Computed values

formula & space group & case & experimental value & functional & remark & computed band gap [eV] \\
\hline
digallium pentatelluride (Ga$_{2}$Te$_{5}$) & I4/m, tetragonal & ε$_{biax}$ = +2.4% in the (001) plane, all other strains zero & Ga2Te5 (I4/m): smallest direct gap 1.36 eV (film, optical absorption corrected for scattering) & DD-PBE0 & - & 1.49 \\
copper(III) fluoride (CuF$_{3}$) & P6$_{3}$22, hexagonal & ε$_{biax}$ = -3% in the (10$\bar{1}$0) plane, all other strains zero & - & sX-LDA & - & 0.53 \\
Cl6 In1 K2 Sc1 & R$\bar{3}$, rhombohedral & - & - & DD-r2SCANH & - & 5.31 \\
LaY2Cu3O6 & C2/m & - & - & HSE & - & 3.90 \\
indium antimonide (InSb) & - & - & band gap 0.18 eV (sphalerite, at Γ) & TASK & - & 0.36 \\
Si1 Sn3 Sr1 & Fmm2, orthorhombic & keeping the SrAlSn$_{3}$ lattice & - & rev-vdW-DF2 & - & 0.00 \\
In1 Na3 P2 & Ibam, orthorhombic & - & In1 Na3 P2 (P21/c): band gap 1.37 eV (powder, UV-Vis reflectance) & HSE & - & 1.52 \\
Bi2Se3 & R-3c & - & Bi2Se3 (tetradymite type, R-3m): band gap 0.28 eV & GGA-PBEsol & - & 0.64 \\
C5 Pb1 Si4 & P3m1, trigonal & - & - & HSE & - & 0.81 \\
As4 Cs1 Mg3 Rb1 Si1 & P2, monoclinic & strained +4.5% in shear between [010] and [100] & - & HSE & - & 1.74 \\
Br1 Cl2 F6 K3 & C2/m, monoclinic & - & - & HSE & - & 4.91 \\
Ba1 Cl6 Rb1 Sb1 & P312, trigonal & - & - & HSE & - & 4.45 \\
Bi1 Cs2 P1 Sr2 & P4mm, tetragonal & +1.5% equibiaxial strain in (100) & - & HSE12 & - & 1.59 \\
rhombohedral Al4C3 & R-3m & - & band gap 3.0 eV (approximate value) & WC & - & 1.30 \\
magnesium phosphide (Mg$_{3}$P$_{2}$) & P$\bar{3}$m1, trigonal & - & Mg3P2 (Ia-3): band gap 1.6 eV (approximate value) & AM05 & - & 1.14 \\
Ir1 Li1 Te2 & R$\bar{3}$m, rhombohedral & - & - & HSE & - & 1.00 \\
Al4 As3 In1 N2 & I$\bar{4}$m2, tetragonal & - & - & WC & - & 0.00 \\
ordered LiCl$_{0.5}$Br$_{0.5}$ & P$\bar{4}$m2, tetragonal & - & - & GGA-PBEsol & - & 5.09 \\
Bi2OS2 & P4/nmm & -1.5% biaxial strain in the (110) plane & unstrained Bi2OS2 (tetragonal layered, CeOBiS2 type, P4/nmm): band gap 0.99 eV (powder, diffuse reflectance) & rSCAN & - & 1.02 \\
Li5 Mn1 & Cmmm, orthorhombic & - & - & r²SCAN & not the ground state & 0.00 \\
As2 Cs1 K1 Mg2 & P4mm, tetragonal & - & - & r²SCAN & - & 1.53 \\
Na2AuH5 & I4mm & - & - & HISS & - & 2.01 \\
Bi1 In2 Sb1 & I$\bar{4}$2d, tetragonal & - & - & HSEsol & - & 0.00 \\
F3 Fr1 Pb1 & R3c, rhombohedral & - & - & HSE & - & 4.54 \\